Formula & Space group & System & Functional & Remark & Top optical phonon [cm-1] & lab value \\
\hline
cadmium silicon phosphide chalcopyrite & - & - & r2SCAN & without LO-TO splitting & 477 & - \\
Zn$_{5}$Ni & R32, #155 & - & r2SCAN & without LO-TO splitting & 239 & - \\
ordered HgS$_{0.8}$Se$_{0.2}$ & Cm, #8 & - & r2SCAN & without LO-TO splitting & 278 & - \\
RuIrAu2 & I-4m2 & - & PBEsol & without LO-TO splitting & 196 & - \\
Sc$_{2}$MgGeN$_{4}$ & I$\bar{4}$2m, #121 & - & PET-OMat-S+D3(BJ) (machine-learned potential) & without LO-TO splitting & 680 & - \\
ZrTiPd & P4/nmm & -0.8% biaxial strain in the (001) plane & PBEsol & without LO-TO splitting & 296 & - \\
NbTaHf$_{2}$C$_{4}$ & Cmmm, #65 & - & PBEsol & without LO-TO splitting & 728 & - \\
Ti$_{2}$HfSc$_{3}$P$_{6}$ & C2/m, #12 & - & PET-OMAD-S (machine-learned potential) & without LO-TO splitting & 379 & - \\
ZnZrMg & P4/nmm, #129 & - & BEEF-vdW & without LO-TO splitting & 234 & - \\
Zn2SnTe4 & I-4 & - & PBEsol & without LO-TO splitting & 195 & - \\
Cl6 Mn1 Na2 Sn1 & #146 & in the Na$_{2}$MnSnBr$_{6}$ lattice & PBEsol & without LO-TO splitting & 228 & - \\
Au$_{3}$AgLi$_{4}$O$_{4}$ & C2/m, #12 & - & SevenNet-l3i5 (machine-learned potential) & without LO-TO splitting & 484 & - \\
SnPtPd$_{2}$ & P4/mmm, #123 & - & MACE-MPA-0 (machine-learned potential) & without LO-TO splitting & 183 & - \\
RhYC$_{2}$ & Amm2, #38 & uniaxial strain ε = +1% along [010] & PBEsol & without LO-TO splitting & 1393 & - \\
AlPtMo$_{3}$Nb$_{3}$ & R3, #146 & - & MACE-MPA-0 (machine-learned potential) & without LO-TO splitting & 268 & - \\
LiO$_{8}$ & Cm, #8 & at a pressure of 6 GPa & HSE06 & without LO-TO splitting & 1638 & - \\
CuNa$_{2}$AsSe$_{4}$ & I$\bar{4}$2m, #121 & constrained to the Na$_{2}$CuAsS$_{4}$ lattice & MACE-MPA-0 (machine-learned potential) & without LO-TO splitting & 278 & - \\
zinc-blende mercury selenide & F$\bar{4}$3m, #216 & -1.5% strain along the [111] axis, no transverse cell relaxation & r2SCAN & without LO-TO splitting & 120 & unstrained HgSe (F-43m): highest zone-centre phonon = 133 cm⁻¹ (90 K, Raman scattering) \\
IrSF & P3m1 & - & HSE06+D3 & without LO-TO splitting & 471 & - \\
Pt$_{2}$SnSe$_{6}$ & P$\bar{3}$m1, #164 & biaxial ε$_{∥}$ = +1%, (0001) plane & rVV10 & without LO-TO splitting & 222 & - \\
Ga$_{3}$GeCN$_{3}$ & Pm, #6 & at a pressure of 1.5 GPa & r2SCAN & without LO-TO splitting & 760 & - \\
MoCr & Fd$\bar{3}$m, #227 & - & r2SCAN & without LO-TO splitting & 250 & - \\
ZnSc2GeN4 & I-4 & on the lattice of ZnSc2SnN4 & PBEsol & without LO-TO splitting & 618 & - \\
CdAg$_{2}$GeS$_{4}$ & I$\bar{4}$, #82 & biaxial ε$_{∥}$ = +2.25%, (001) plane & HSE06 & without LO-TO splitting & 375 & - \\
InRhPtSc & F$\bar{4}$3m, #216 & - & MACE-MPA-0 (machine-learned potential) & without LO-TO splitting & 198 & - \\
NiPtHf$_{2}$Ge$_{2}$ & R3m, #160 & constrained to the Ti$_{2}$PtNiGe$_{2}$ lattice & r2SCAN & without LO-TO splitting & 292 & - \\
chalcopyrite beryllium silicon nitride & I$\bar{4}$2d, #122 & - & r2SCAN & without LO-TO splitting & 902 & - \\
SnInTi$_{4}$C$_{2}$ & P$\bar{6}$m2, #187 & - & PBEsol & without LO-TO splitting & 639 & - \\
InGeTe2 & R-3m & +3% biaxial strain in the (0001) plane & PBEsol & without LO-TO splitting & 139 & - \\
Ag$_{5}$Ni & Cmmm, #65 & +1.5% biaxial (001) strain at constant perpendicular cell length & MACE-MPA-0 (machine-learned potential) & without LO-TO splitting & 150 & - \\
Si$_{7}$C & Pm, #6 & - & MACE-MPA-0 (machine-learned potential) & without LO-TO splitting & 515 & - \\
InPtRh$_{2}$ & I4/mmm, #139 & - & PBEsol & without LO-TO splitting & 221 & - \\